DFT results

Ba2LaRuS5O (I4mm) by SevenNet-l3i5 (machine-learned potential) (remark: not the ground state) → highest Γ-point phonon frequency of the simulation cell 851.5 1/cm
La4Ga3Sn (Pmm2), neutral Sn vacancy, 32-atom cell by HSE12s → D(E) averaged from about 0.4 eV below to about 0.4 eV above E$_{F}$ 0.869 states/eV per atom
pyrochlore indium germanate, Re$_\text{In}$, 1 out of 8 by PBEsol (remark: doubtful) → calculated largest gap near E$_{F}$ 1.543 eV; vs measured: undoped In2Ge2O7 (C2/m): band gap = 4.43 eV
HfVGe (P4/nmm, No. 129), (001) surface, thickness t = 7.2 Å by HSE06 → D(E) averaged from about 0.2 eV below to about 0.2 eV above E$_{F}$ 1.149 states/eV per atom
WMo$_{2}$S$_{3}$Te$_{3}$ (Cm, No. 8) by LDA (remark: doubtful: it includes the strain energy of another functional's geometry) → enthalpy of formation -0.6 eV per atom
In$_{2}$PAs (Pmm2, No. 25), V$_\text{In}^{0}$ (site 3 of 5), 32-site supercell by N12 (remark: doubtful) → net magnetic moment of the simulation cell (spin only) 0.947 μ_B
CaIn$_{2}$SnBi$_{2}$ (Pmc2$_{1}$, No. 26), (110) surface, thickness t = 8.6 Å by N12 → work function φ 3.2 eV
Ge$_{3}$Sn$_{2}$C$_{3}$ (Fmm2, No. 42) by vdW-DF-cx → calculated band gap 0.0 eV
ZrCoGe (Pnma, No. 62), (100) surface, thickness t = 13.0 Å by r²SCAN → surface energy σ 2.2 J/m^2
ScAlSe2Te (Imm2) by HSE06 → E$_{mix}$ (ref. Sc$_{2}$Se$_{2}$Te and Al$_{2}$Se$_{2}$Te, both Immm) 33.94 meV/atom
AuCu$_{2}$ (I4/mmm, No. 139), (110) surface, thickness t = 6.5 Å by r²SCAN → D(E) averaged from about 0.2 eV below to about 0.2 eV above E$_{F}$ 0.260 states/eV per atom
MgSc$_{3}$In$_{2}$ (P-3m1, No. 164) by PET-OMAD-S (machine-learned potential) (remark: without LO-TO splitting) → ω$_{max}$(Γ) 256 1/cm
Mg$_{3}$Y$_{3}$Cu$_{2}$Ga (P-62m, No. 189), Zn$_\text{Mg}$, 1 out of 9 by SG4 → D(E) averaged from about 0.4 eV below to about 0.4 eV above E$_{F}$ 0.677 states/eV per atom
CuGeO3, neutral Cu vacancy in a sheet, 30-atom cell, from the pure elements by HSE06 (remark: not the ground state; doubtful: it includes the strain energy of another functional's geometry) → defect formation energy 4.7 eV
SrRh$_{2}$Zn$_{2}$ (I4/mmm, No. 139), (100) surface, thickness t = 8.5 Å by r²SCAN → D(E) averaged from about 0.2 eV below to about 0.2 eV above E$_{F}$ 0.507 states/eV per atom
CaNiSi$_{3}$ (I4mm, No. 107), (100) surface, thickness t = 4.0 Å by BEEF-vdW → work function φ 4.3 eV
HfZr4NbN6 (P3m1), P substituting for N (site 6 of 6), 1 in 18 by TM → D(E) averaged from about 0.4 eV below to about 0.4 eV above E$_{F}$ 0.341 states/eV per atom
V2CSn MAX phase (P63/mmc), (11-20) surface, 6.2 Å film by rev-vdW-DF2 → work function φ 4.1 eV
ScCo$_{2}$NiC (P4/mmm, No. 123), C$_\text{Ni}^{0}$, 30-site supercell, all Δμ = 0 relative to the elemental phases by PBEsol → defect formation energy 1.4 eV
lithium orthoantimonate (P2/c, No. 13) by LDA → volume per atom 9 Å^3/atom; vs measured: volume = 9.49 Å³/atom (293 K, diffraction)
Ti$_{6}$N$_{2}$O (P-31m, No. 162) by r²SCAN → D(E) averaged from about 0.4 eV below to about 0.4 eV above E$_{F}$ 0.664 states/eV per atom
Co$_{2}$AlSi$_{2}$ (P-3m1, No. 164), Nb$_\text{Co}$, 1 out of 12 by r²SCAN → D(E) averaged from about 0.4 eV below to about 0.4 eV above E$_{F}$ 0.291 states/eV per atom
SrSb$_{2}$ (P2$_{1}$/m, No. 11), (110) surface, thickness t = 9.5 Å by HSE06 → work function φ 4.3 eV
Pt$_{3}$Se$_{4}$Te$_{2}$, two-dimensional (2D) nanosheet by PBEsol+SOC (remark: doubtful) → electron affinity (EA) 4.0 eV